{"compound": "3R-MoSe₂", "system": "P_Se center (site 1 of 2), biaxial ε∥ = -0.75% on (0001), doping level 1/24", "method": "PBE+D3(BJ)", "computed width of the largest electronic gap close to EF [eV]": 0.586, "computed highest occupied to lowest unoccupied eigenvalue gap [eV]": 0.000, "measured": "MoSe2 (R3m): optical gap = 1.54 eV (nanostructure, 1 layer, photoluminescence)"}
{"compound": "AlCu", "space_group": "P4/mmm", "system": "neutral Cu vacancy, 32-atom cell", "method": "PBEsol", "average DOS within approximately ±0.4 eV of the Fermi level [states/eV per atom]": 0.293}
{"compound": "GeC", "system": "atomically thin sheet", "method": "HSE06", "computed Eg [eV]": 2.84}
{"compound": "Ti₃CN₂", "space_group": "P2₁/m", "method": "SevenNet-0 (machine-learned potential)", "formation energy per atom [eV per atom]": -1.54}
{"compound": "B1 SrSe", "method": "r2SCAN", "volume [Å^3/atom]": 30.9, "measured": "volume = 30.23 Å³/atom (diffraction)"}
{"compound": "W-Pt-Pd compound WPtPd", "space_group": "Imm2", "method": "r2SCAN", "average DOS within approximately ±0.2 eV of the Fermi level [states/eV per atom]": 0.522, "average Fermi velocity [10⁵ m/s]": 5.406}
{"compound": "hafnium molybdenum nickel silicide HfMoNi₂Si₈", "space_group": "P2/m", "method": "PBEsol", "remark": "doubtful: the cell and its end members may not have kept one structure", "energy of mixing ΔE_mix (reference states: HfNiSi₄ and MoNiSi₄, both in space group R3̄m) [meV per atom]": 18.42}
{"compound": "Nb-Ga compound Nb₃Ga₂", "space_group": "P4/mbm", "method": "LDA", "average DOS within approximately ±0.4 eV of the Fermi level [states/eV per atom]": 0.433}
{"compound": "hafnium platinum silicide HfPtSi", "space_group": "Pnma", "system": "(001) facet, t_film = 11.3 Å", "method": "PBE", "average nearest-neighbour interatomic distance [Å]": 2.562, "z_max − z_min of the slab's atomic positions [Å]": 9.932, "minimum interatomic distance [Å]": 2.446}
{"compound": "alpha-SnO", "system": "atomically thin sheet, N = 3 layers", "method": "rev-vdW-DF2", "E_vac − E_VBM [eV]": 4.50, "measured": "SnO (P4/nmm): ionisation energy = 4.65 eV (film, p-type, measured in air, photoelectron spectroscopy in air)"}
{"compound": "MnP-type WP", "space_group": "Pnma", "system": "(001) surface, 9.3 Å film", "method": "r2SCAN", "surface energy [J/m²]": 2.30}
{"compound": "PbPTe3", "system": "sheet", "method": "PBEsol", "electron affinity [eV]": 4.05}
{"compound": "strontium palladium zinc silicide Sr₂PdZnSi₆", "space_group": "Cm", "system": "(010) facet, t_film = 8.8 Å", "method": "PBE", "surface energy [J/m²]": 0.70}
{"compound": "wurtzite CdSe", "space_group": "P63mc", "system": "(11-20) surface, 8.6 Å film", "method": "HSE06@PBE", "E_vac − E_VBM [eV]": 6.39, "measured": "CdSe (wurtzite, P63mc): ionisation energy = 6.62 eV (photothreshold)"}
{"compound": "AuCuO", "space_group": "Cmme", "method": "PBE", "unit cell dimension a [Å]": 6.263, "unit-cell edge length b [Å]": 6.845, "lattice parameter c [Å]": 4.386}
{"compound": "titanium iridium silicide TiIrSi₂", "space_group": "P2₁/m", "system": "neutral v_Ti center, 32 atoms per supercell, pure elements as reference", "method": "PBEsol", "defect formation enthalpy ΔHf [eV]": 1.35}